{"formula": "Y5Ga2Bi2", "sg": "Cmce", "xc": "DFT (r2SCAN)", "B0 [GPa]": 63}
{"formula": "rhombohedral copper tin telluride CuSn15Te16", "sg": "R3m", "xc": "r2SCAN+rVV10", "B0 [GPa]": 35}
{"formula": "orthorhombic potassium iron chloride KFeCl4", "sg": "Pnna", "xc": "r2SCAN+U+rVV10", "B0 [GPa]": 14}
{"formula": "TlPb2Se3", "sg": "Immm", "xc": "r2SCAN+rVV10", "B0 [GPa]": 50}
{"formula": "tetragonal titanium silicide Ti5Si3", "sg": "I4/mcm", "xc": "DFT-PBEsol", "B0 [GPa]": 153, "experiment": "Ti5Si3 (P63/mcm): bulk modulus 140 GPa (single crystal, Hill average of elastic constants measured by resonance)"}
{"formula": "cubic yttrium zirconium nitride YZr3N4", "sg": "Pm-3m", "xc": "r2SCAN+rVV10", "B0 [GPa]": 243}
{"formula": "tetragonal intermetallic TiCoGa5", "sg": "P4/mmm", "xc": "r2SCAN+rVV10", "B0 [GPa]": 126}
{"formula": "monoclinic calcium nickel titanium oxide Ca7Ni12TiO32", "sg": "Cm", "xc": "r2SCAN+U", "B0 [GPa]": 144}
{"formula": "monoclinic lanthanum nickel ruthenium oxide La2NiRuO6", "sg": "P21/c", "xc": "DFT (r2SCAN)", "B0 [GPa]": 168}
{"formula": "monoclinic silver cadmium indium selenide AgCdInSe3", "sg": "Cc", "xc": "r2SCAN+rVV10", "B0 [GPa]": 53}
{"formula": "monoclinic Cu2CdSnSe3S", "sg": "Cm", "xc": "r2SCAN+rVV10", "B0 [GPa]": 66}
{"formula": "rhombohedral neodymium zinc telluride Nd2Zn2Te", "sg": "R-3m", "xc": "DFT (r2SCAN)", "B0 [GPa]": 61}
{"formula": "hexagonal bismuth zirconium telluride BiZr4Te3", "sg": "P-6m2", "xc": "r2SCAN+rVV10", "B0 [GPa]": 100}
{"formula": "orthorhombic intermetallic Hf3MoCu2", "sg": "Cmmm", "xc": "DFT (r2SCAN)", "B0 [GPa]": 141}
{"formula": "hexagonal intermetallic SrPd5", "sg": "P6/mmm", "xc": "DFT-PBEsol", "B0 [GPa]": 130}
{"formula": "orthorhombic Th5AsS4", "sg": "Immm", "xc": "DFT-PBEsol", "B0 [GPa]": 126}
{"formula": "Ba5Bi2O2", "sg": "C2/m", "xc": "r2SCAN+rVV10", "B0 [GPa]": 30}
{"formula": "tetragonal intermetallic CuAuSn", "sg": "I4/mmm", "xc": "DFT (r2SCAN)", "B0 [GPa]": 104}
{"formula": "hexagonal intermetallic LaZnGa", "sg": "P63/mmc", "xc": "DFT (r2SCAN)", "B0 [GPa]": 66}
{"formula": "CaAuSb", "sg": "F-43m", "xc": "DFT (r2SCAN)", "B0 [GPa]": 64}
{"formula": "monoclinic lithium cobalt manganese oxide Li3CoMn2O6", "sg": "C2", "xc": "r2SCAN+U", "B0 [GPa]": 127}
{"formula": "perovskite YTiO3", "sg": "Pnma", "xc": "r2SCAN+U", "B0 [GPa]": 188, "experiment": "bulk modulus 163 GPa (orthorhombic perovskite (GdFeO3 type), 295 K, synchrotron powder XRD in diamond-anvil cell)"}
{"formula": "tetragonal lanthanum tin oxide La10Sn4O3", "sg": "I4/mmm", "xc": "r2SCAN+rVV10", "B0 [GPa]": 71}
{"formula": "rhombohedral hafnium gallium carbide Hf4GaC2", "sg": "R-3m", "xc": "DFT (r2SCAN)", "B0 [GPa]": 149}